In experiments on CrSi2 (P6422), the volume is 12.02 Å³/atom (diffraction). We ran LDA on chromium disilicide (space group I4/mmm) and found that its volume is 11 Å³ per atom.
When Bi4S3OCl4 (space group P3m1) is calculated with r2SCAN+rVV10, the bulk modulus is 24 GPa.
When ordered PbGe0.5Si0.5O4 (space group C2/m) (at the lattice parameters of Sn2GeSiO8) is calculated with PBEsol (remark: doubtful: a control may not isolate what it is meant to, or may not be quite as described), the lowest optical phonon at the zone centre (negative if imaginary) is 65.06 cm⁻¹ and the mean electronic relative permittivity is 5.662.
When YAgTe2 (space group P-42_1m) is calculated with LDA, the calculated band gap is 0.7 eV.
We ran PET-OMat-S (machine-learned potential) on ScAlSi (space group I4/mmm) (remark: without LO-TO splitting) and found that its highest zone-center phonon is 344 cm⁻¹.
When BeMg3Te2S2 (space group Cm) is calculated with SevenNet-l3i5 (machine-learned potential), the formation energy is -0.9 eV per atom.
We ran HSE06 on VAgZn2 (space group P4/mmm) (on the lattice of VAgAl2) and found that its density of states within about 0.2 eV of the Fermi level is 0.391 states/eV per atom and its mean Fermi velocity is 5.492 10⁵ m/s.
When In3B2As5 (space group Imm2) is calculated with HSEsol, the volume is 21 Å³ per atom.
We ran WC on MoNi2P2 (space group P-3m1) (remark: doubtful: the average over energy may be far from the value at the Fermi level itself, and can even change the other way) and found that its density of states within about 0.2 eV of the Fermi level is 0.350 states/eV per atom.
When Rb2NaP (space group P6_3/mmc) is calculated with HSE06, the volume is 34 Å³ per atom.
We ran PBEsol on Sn2BiSbSe5 (space group Cm) and found that its lowest optical phonon at the zone centre (negative if imaginary) is 29.36 cm⁻¹.
When GeInSbSe (space group P3m1) is calculated with r2SCAN+D3(BJ), the calculated smallest direct gap is 0.561 eV.
When Ca3SnF2 (space group Cmcm) is calculated with optB86b-vdW (remark: doubtful: it includes the strain energy of another functional's geometry), the formation energy is -2.4 eV per atom.
When Cu6SnWSe4S4 (space group Imm2) (biaxially strained by +2.4% in the (010) plane) is calculated with PET-OMat-S (machine-learned potential), the energy relative to the unstrained cell is 6.631 meV/atom and the mean in-plane stress, positive in tension is 2.023 GPa.
When LaPd2Al3 (space group P6/mmm) is calculated with PET-OMAD-S (machine-learned potential), the shear modulus (Hill average) is 51.19 GPa, the Young's modulus (Hill average) is 131.3 GPa, the elastic constant C11 is 158.1 GPa, the elastic constant C12 is 55.79 GPa, the elastic constant C13 is 73.26 GPa and the elastic constant C33 is 195.9 GPa.
We ran HSE06+BSE on ordered Hf0.5Zr0.5O2 (space group P-4m2) (1:1 superlattice) and found that its refractive index at 589 nm with excitons is 2.351.
Experiment gives V2O3 (R-3c) an ordered moment of 1.2 μB (for V). We ran HSE03 on rhombohedral vanadium sesquioxide and found that its largest spin moment on one atom is 1.674 μB.
When SnZrI6 (space group R-3) is calculated with r²SCAN, the volume is 41 Å³ per atom.
When TiWAu (space group P-3m1) is calculated with HSE06, the formation energy is 0.0 eV per atom.
We ran vdW-DF3-opt2 on ordered Sn0.25Si0.75 (space group Cm) and found that its formation energy is 0.1 eV per atom.
We ran HSE06 on ordered In0.25Ga0.25Al0.5N (space group C2/m) (at a pressure of 5 GPa) and found that its calculated smallest direct gap is 3.634 eV.
When LiCuP2 (space group C2/m) is calculated with PBEsol (remark: without LO-TO splitting), the highest zone-center phonon is 481 cm⁻¹.
We ran PET-OMAD-S (machine-learned potential) on CsBeBr3 (space group Cmc2_1) and found that its volume is 33 Å³ per atom.
When Hf2SiGe (space group Pmn21) is calculated with PBEsol, the formation energy is -0.8 eV per atom.
We ran r²SCAN on RbVOBr2Cl2 (space group C2) and found that its bulk modulus is 8 GPa.
We ran M05 on thorium nitride bromide (space group P4/nmm) (biaxially strained by -1.5% in the (001) plane) and found that its calculated band gap is 4.8 eV.
We ran HSE12s on W5Cu (space group P4/mmm) (at the lattice parameters of Nb5Cu) and found that its calculated band gap is 0.0 eV.
We ran PBEsol on Cd2PdCuP2 (space group P-6m2) and found that its volume is 17 Å³ per atom.
We ran HSE06 on Ti4NbWAl6 (space group C2/m) and found that its elastic Debye temperature is 477.5 K.
When WNb2C3 (space group Amm2) is calculated with PET-OMat-S (machine-learned potential), the formation energy is -0.2 eV per atom.
When In3PAsSb (space group Imm2) is calculated with HSE06, the calculated band gap is 0.4 eV.
We ran LDA on CdNiC2O6 (space group R-3) (biaxially strained by -2% in the (0001) plane) and found that its magnetic moment is 0.2 μB per atom.